Simulation summary

Hg2Zn3S5 [Imm2] | r²SCAN | E_f -0.67 eV per atom
Mg4Ga2BiSbN8 [Pm] | PET-OMAD-S+D3(BJ) (machine-learned potential) | E_f -0.42 eV per atom
YAu2 [I4/mmm] | vdW-DF3-opt2 | E_f -0.91 eV per atom [observed: formation enthalpy = -253.8 kJ/mol (high-temperature direct synthesis calorimetry)]
Cs4CuBr3 [Cmmm] | HSE06 | E_f -1.37 eV per atom
MgFe2 [P63/mmc] | PET-OMat-S (machine-learned potential) | E_f 0.08 eV per atom
IrCo5 [Cm] | vdW-DF-cx (remark: doubtful: it includes the strain energy of another functional's geometry) | E_f 0.02 eV per atom
Ca2Pd2Cu [Fdd2] | HSE06 (remark: doubtful: it includes the strain energy of another functional's geometry) | E_f -0.63 eV per atom
SrPtGa3 [Cmcm] | GAM (remark: doubtful: it includes the strain energy of another functional's geometry) | E_f -0.45 eV per atom
La5PtZn4 [P4/mmm] | PBEsol | E_f -0.42 eV per atom
Cs3Cl2Br [P-3m1] | LDA (remark: doubtful: it includes the strain energy of another functional's geometry) | E_f -2.08 eV per atom
La2Au6Al [P-3m1] | PBEsol | E_f -0.67 eV per atom
CdAs4 [P21/c] | HSE06 (remark: doubtful: it includes the strain energy of another functional's geometry) | E_f -0.09 eV per atom
CaPtPdIn [F-43m] | r2SCAN+SOC | E_f -0.71 eV per atom
Sb4SeTe5 [Imm2] | PBEsol | E_f -0.01 eV per atom
BiSbGa2O6 [Cm] | MACE-MPA-0 (machine-learned potential) | E_f -1.69 eV per atom
MoGeO2 [R-3m] | r²SCAN | E_f -1.28 eV per atom
K2PdTe2 [Cmc21] | SCAN+rVV10 (remark: doubtful: it includes the strain energy of another functional's geometry) | E_f -0.90 eV per atom
ZrAgAl [P63/mmc] | PBEsol | E_f -0.31 eV per atom
Cs3AgAuI [C2/c] | WC (remark: doubtful: it includes the strain energy of another functional's geometry) | E_f -0.53 eV per atom
InGa4NAs4 [R3m] | LDA (remark: doubtful: it includes the strain energy of another functional's geometry) | E_f -0.26 eV per atom
V2CuGa [P21/m] | LDA (remark: doubtful: it includes the strain energy of another functional's geometry) | E_f -0.10 eV per atom
Mg2PtSn [P4/mmm] | HSE06 (remark: doubtful: it includes the strain energy of another functional's geometry) | E_f -0.57 eV per atom
Sc2InN [Cmcm] | PET-OMAD-S (machine-learned potential) | E_f -1.28 eV per atom
VO [R-3m] | PBEsol | E_f -1.74 eV per atom [observed: VO (face-centred cubic, Fm-3m): formation enthalpy = -2.238 eV/atom (298 K)]
Pb8Se5S [C2/m] | SevenNet-l3i5 (machine-learned potential) | E_f -0.38 eV per atom
gamma-Mg2GeO4 | SevenNet-l3i5 (machine-learned potential) | E_f -2.33 eV per atom
GaAl3Sb2As2 [Amm2] | SCAN | E_f -0.33 eV per atom
SrBi2ZrO6 [R3] | HSE06 | E_f -2.23 eV per atom
CdHg2S3 [Cc] | SOGGA11 | E_f -0.32 eV per atom
Au5Cu [Cmmm] | SOGGA (remark: doubtful: it includes the strain energy of another functional's geometry) | E_f 0.00 eV per atom
Hf5Ru4Ni [P4/mmm] | r2SCAN+rVV10 (remark: doubtful: it includes the strain energy of another functional's geometry) | E_f -0.75 eV per atom
Cu7In6 [R-3m] | AM05 (remark: doubtful: it includes the strain energy of another functional's geometry) | E_f 0.04 eV per atom